Calculated properties

evGW0@PBEsol predicts that C2Cl4N3P [Cmcm, no. 63] (at 2 GPa) has a calculated band gap of 5.93 eV.

HSE06+D3(BJ) predicts that VReS4 [Cm, no. 8] (at 4 GPa) (remark: doubtful: differences from other cells or methods may come from unequal k-meshes, smearings or other settings) has a density of states within about 0.2 eV of the Fermi level of 0.287 states/eV per atom.

mTASK gives BaZnCd6 [P4/mmm, no. 123] a density of states within about 0.2 eV of the Fermi level of 0.370 states/eV per atom.

HISS gives Th3P4-type Sm3S4 a largest spin moment on one atom of 5.232 μB.

HSE06 hybrid DFT predicts that Ti2Cu2WRu3 [P4mm, no. 99] has a calculated band gap of 0.00 eV.

When unstrained Ca2FeO3Cl (P4/nmm) is measured, the volume is 14.44 Å³/atom (diffraction). DFT (PBEsol) predicts that Ca2FeO3Cl [P4/nmm, no. 129] (-1% biaxial strain in the (001) plane) has a volume of 13.8 Å³/atom.

Experiment gives FeSn2 (I4/mcm) a volume of 18.97 Å³/atom (diffraction). DFT (PBEsol) gives FeSn2 [I4/mcm, no. 140] a volume of 18.1 Å³/atom.

r2SCAN meta-GGA gives Ta5Mn4Ni [P4/mmm, no. 123] a density of states within about 0.2 eV of the Fermi level of 0.571 states/eV per atom.

SevenNet-0 (machine-learned potential) predicts that Ba3Nb2SnO9 [P-3m1, no. 164] (+2% biaxial strain in the (10-10) plane) (remark: doubtful: this method may have relaxed the cell to another structure than the given one) has an energy relative to the unstrained cell of -10.36 meV/atom and a mean in-plane stress, positive in tension of -1.395 GPa.

mBEEF gives Mg4Ge3Se5Te2 [R3m, no. 160] (-3% biaxial strain in the (0001) plane, other dimensions held) a calculated band gap of 0.58 eV.

r2SCAN meta-GGA gives RhCu2 [Cmcm, no. 63] a calculated band gap of 0.00 eV.

r2SCAN meta-GGA predicts that PdPb [Pnma] has a volume of 21.4 Å³/atom.

DFT-LDA predicts that Hf3Si4C2Ge5 [R3m, no. 160] has a volume of 18.1 Å³/atom.

PET-OMAD-S (machine-learned potential) gives HfBi [P213, no. 198] (remark: without LO-TO splitting) a top optical phonon of 155 cm-1.

HSEsol predicts that MgZnSiAl2 [I4mm, no. 107] has a calculated band gap of 0.00 eV.

r2SCAN+D3(BJ) gives ordered HfS1.5Se0.5 [C2/m, no. 12] a volume of 23.5 Å³/atom.

HSE06 hybrid DFT predicts that Ti6Co5Ir [Immm, no. 71] has a density of states within about 0.4 eV of the Fermi level of 0.384 states/eV per atom, a spin polarisation near the Fermi level of 58.24 % and a largest spin moment on one atom of 1.811 μB.

DFT-LDA gives Ta3Ni4 [I4/mmm, no. 139] (+1% uniaxial strain along [100]) a density of states within about 0.2 eV of the Fermi level of 0.523 states/eV per atom.

DFT (PBEsol) gives Mn4NbGa3 [I4/mmm, no. 139] a net moment of 0.70 μB/atom.

r2SCAN meta-GGA predicts that LuVAsO [Pmma] has a volume of 17.9 Å³/atom.

PBEsol+DMFT gives CaPbHfNbO6 [P4/nmm, no. 129] a largest lasting moment of a d shell in the paramagnet of 0.359 μB, a largest instantaneous moment of a d shell of 1.469 μB and a mass enhancement of the quasiparticles of 1.268.

PET-OMat-S (machine-learned potential) gives CoAg2Cu2 [I4/mmm] (+2% biaxial strain in the (001) plane, other dimensions held) an energy relative to the unstrained cell of 8.353 meV/atom and a mean in-plane stress, positive in tension of 4.497 GPa.

HSE06 hybrid DFT predicts that Ti3Co2Cu [P4/mmm, no. 123] has an energy of formation of -0.03 eV/atom.

vdW-DF2 predicts that SrMg2SnGe [I4mm, no. 107] (remark: doubtful: it includes the strain energy of another functional's geometry) has an energy of formation of -0.40 eV/atom.